DFT results

[HSE06+D3] C6H3Br3 [C2/c]: average distance from the Br site to its first coordination shell = 1.876 angstrom
[TASK] cubic Ar [Im3̄m, #229], at 2 GPa: calculated band gap = 13.39 eV; vs experiment: Ar (Fm-3m) at ambient pressure: band gap = 14.2 eV (exciton series limit in absorption and reflection)
[HSE06+D3] rhombohedral N [R3̄c, #167] (remark: doubtful: the pseudopotential, basis or grid may have caused an error): calculated smallest valence-to-conduction band gap at the same k-point = 9.628 eV; vs experiment: N2 (Pa-3): optical gap = 8.5 eV (film, 6 K, VUV absorption)
[PBEsol] tetragonal Ga₄Fe₃Mn [P4/mmm, #123]: Hill shear modulus = 85.87 GPa, Hill-averaged Young's modulus = 223.1 GPa, c11 = 251.8 GPa, c12 = 149.5 GPa, c13 = 154.6 GPa, c33 = 242.2 GPa
[rSCAN] orthorhombic ordered GaP₀.₂₅As₀.₇₅ [Amm2, #38]: atomic volume = 22.1 Å3/atom
[PBEsol] tetragonal Ga₃SbAs₂ [I4̄m2, #119] (remark: without LO-TO splitting): highest optical phonon frequency at Γ = 248 1/cm
[LDA] cubic AlIr₂Nb [Fm3̄m, #225]: DOS within ~0.2 eV of EF = 1.437 states/eV per atom, mean Fermi velocity ⟨vF⟩ = 2.324 10⁵ m/s
[r2SCAN] tetragonal Rb₂GeBr₄ [I4/mmm, #139], keeping the Cs₂GeBr₄ lattice: bulk modulus = 11 GPa
[r2SCAN] Al2SnSe [I-42d]: calculated smallest valence-to-conduction band gap at the same k-point = 1.399 eV
[optB88-vdW] hexagonal Al₃NiPt₂Hf₃ [P6̄2m, #189]: DOS within ~0.2 eV of EF = 0.299 states/eV per atom
[PET-OMAD-S+D3(BJ) (machine-learned potential)] Sb4TeSe3I4 [P3m1]: lowest optical-branch frequency at the BZ center (negative for an imaginary mode) = 52.54 1/cm
[HISS] tetragonal ordered Mg₀.₅Cd₀.₅Se [P4/mmm, #123]: calculated smallest valence-to-conduction band gap at the same k-point = 1.872 eV, Hill shear modulus = 39.69 GPa, Hill-averaged Young's modulus = 100.5 GPa, c11 = 125.0 GPa, c12 = 44.42 GPa, c13 = 44.93 GPa